First-principles data

With DFT (r2SCAN), we obtain for the potassium lithium niobium oxide KLiNb2O4 (P6_3/mmc, #194) a magnetization M of 0.0 Bohr magnetons per atom. Calculations on Sc6TaTe7I7 (R32) with optB86b-vdW (remark: the magnetic order is undecided) yield a magnetization M of 0.1 Bohr magnetons per atom. Calculations on intermetallic La2CoNi (Amm2, #38) with DFT (r2SCAN) yield a magnetization M of 0.0 Bohr magnetons per atom. Calculations on the praseodymium palladium oxide Pr2Pd2O7 (Fd-3m, #227) with DFT (r2SCAN) (remark: 4f moments left out) yield a magnetization M of 0.0 Bohr magnetons per atom. Calculations on InSbTe4 (P2/m) with r²SCAN+rVV10 yield a magnetization M of 0.0 Bohr magnetons per atom. With DFT-LDA, we obtain for intermetallic Rh3Pd2Be3 (P4/mmm, #123) (remark: the magnetic order is undecided) a magnetization M of 0.1 Bohr magnetons per atom. With DFT (r2SCAN), we obtain for MoAlSi (I4mm) a magnetization M of 0.0 Bohr magnetons per atom. Calculations on CuMgHfNb7O21 (P1) with DFT (r2SCAN) yield a magnetization M of 0.0 Bohr magnetons per atom. Calculations on CsAlGeO4 (P21) with DFT (r2SCAN) yield a magnetization M of 0.0 Bohr magnetons per atom. Calculations on ditungsten trinitride (W2N3) (P6_322, #182) with DFT (r2SCAN) yield a magnetization M of 0.0 Bohr magnetons per atom. Calculations on the cesium sodium scandium hydride Cs2NaScH6 (Fm-3m, #225) with r²SCAN+rVV10 yield a magnetization M of 0.0 Bohr magnetons per atom. Calculations on ordered SiTe1.5Se0.5 (I-4, #82) with DFT (r2SCAN) yield a magnetization M of 0.0 Bohr magnetons per atom. With DFT (r2SCAN), we obtain for the manganese cobalt rhodium antimonide MnCoRhSb (P4/nmm, #129) a magnetization M of 1.5 Bohr magnetons per atom. When MnCoRhSb (alloy, F-43m) is measured, the saturation moment per atom is 1.375 μB (5 K, SQUID magnetometry). With DFT (r2SCAN), we obtain for Hf7ZrO16 (P1) a magnetization M of 0.0 Bohr magnetons per atom. Calculations on In2SbSe2 (C2/m, #12) with r²SCAN+rVV10 yield a magnetization M of 0.0 Bohr magnetons per atom. Calculations on the niobium molybdenum boride NbMo3B4 (Cm, #8) with DFT (r2SCAN) yield a magnetization M of 0.0 Bohr magnetons per atom. Calculations on SrIr2As2 (P3221) with r²SCAN+rVV10 yield a magnetization M of 0.0 Bohr magnetons per atom. Calculations on Ba16Sr7PtU8O48 (P-1) with hybrid DFT (HSE06) yield a magnetization M of 0.0 Bohr magnetons per atom. With DFT (r2SCAN), we obtain for Hf15SnO10N14 (P1, #1) a magnetization M of 0.0 Bohr magnetons per atom. Calculations on Ba5Bi2S2 (Cmc21) with r²SCAN+rVV10 yield a magnetization M of 0.0 Bohr magnetons per atom. Calculations on Sr4Ce4O11(O2) (P1, #1) with DFT (r2SCAN) yield a magnetization M of 0.0 Bohr magnetons per atom. Calculations on cuprite cuprous oxide with HSE06+D3 yield a magnetization M of 0.0 Bohr magnetons per atom. Calculations on La4IrP2F2 (R-3m, #166) with DFT (r2SCAN) yield a magnetization M of 0.0 Bohr magnetons per atom. Calculations on NH4InSeS (I2_12_12_1, #24) with r²SCAN+rVV10 yield a magnetization M of 0.0 Bohr magnetons per atom.